Simulation summary

We ran PBE on ZrSiO4 (space group Cmmm) and found that its average volume per atom is 10.5 Å³ per atom. In the lab, ZrSiO4 (I41/amd) shows a volume of 10.95 Å³/atom (diffraction).
We ran MACE-MPA-0 (machine-learned potential) on rhombohedral InAlO$_{3}$ (space group R3c, no. 161) and found that its average volume per atom is 10.6 Å³ per atom.
We ran MACE-MPA-0 (machine-learned potential) on orthorhombic LaSc$_{2}$BiO$_{6}$ (space group Pmm2, no. 25) and found that its average volume per atom is 15.7 Å³ per atom.
We ran rigid-ion Morse (force field) on monoclinic SnGe$_{2}$O$_{6}$ (space group C2, no. 5) and found that its average volume per atom is 18.2 Å³ per atom.